Computed values

r2SCAN predicts that a (001)-oriented In₄Cu surface (P4/nbm) (film 5.8 angstroms in thickness) has a computed VBM–CBM gap of 0.00 eV.
HSE06 predicts that a (100)-oriented InAuTe₂ surface (P2₁) (film 20.5 angstroms in thickness) has a computed VBM–CBM gap of 0.87 eV.
r²SCAN+rVV10 gives RhNi3 (Pmmn) a computed VBM–CBM gap of 0.00 eV.
r2SCAN gives Cu5Zn4Sn (P4/mmm) a computed VBM–CBM gap of 0.00 eV.
r²SCAN+D3(BJ)-ATM predicts that a (110)-oriented Cd₂BeO₃ surface (Cmc2₁) (film 15.0 angstroms in thickness) has a computed VBM–CBM gap of 0.70 eV.
DD-RSH-CAM gives InAuSe₂ (Fmm2) a computed VBM–CBM gap of 2.85 eV.
HSE06 predicts that a (100)-oriented Cu₂Au₃Pd₃ surface (Immm) (film 5.9 angstroms in thickness) has a computed VBM–CBM gap of 0.00 eV.
HSEsol predicts that CuPt-ordered Ga₂PAs has a computed VBM–CBM gap of 1.81 eV. Experiment gives Ga2PAs (alloy, F-43m) a band gap of 2.0 eV (300 K).
HSE12 gives the (001) surface of RhGa4 (P-421c) (13.0 Å film) a computed VBM–CBM gap of 0.00 eV.
r²SCAN+rVV10 gives a (010)-oriented Ga₃BNAs₃ surface (Cm) (film 7.3 angstroms in thickness) a computed VBM–CBM gap of 1.27 eV.
GAM gives a (010)-cut slab of AlIn₂NiIr₂Ti₃ (thickness ≈ 13 Å, indices referred to the ordered cell, Mg substituted for the outermost In) a computed VBM–CBM gap of 0.00 eV.
r²SCAN+D3(BJ) predicts that Al2AsSb (Pmc21) has a computed VBM–CBM gap of 1.28 eV.
PBE0 predicts that Th₂NBiS (I4̄m2) has a computed VBM–CBM gap of 0.88 eV.
HISS predicts that a (111)-oriented Al₂Y₆C surface (Fm3̄m) (film 5.5 angstroms in thickness) has a computed VBM–CBM gap of 0.00 eV.
evGW@r²SCAN gives CoPTe (Pbca) a computed VBM–CBM gap of 1.00 eV.
HSE06 gives a (100)-oriented WCo₂Si₂ surface (I4/mmm) (film 7.0 angstroms in thickness) a computed VBM–CBM gap of 0.00 eV.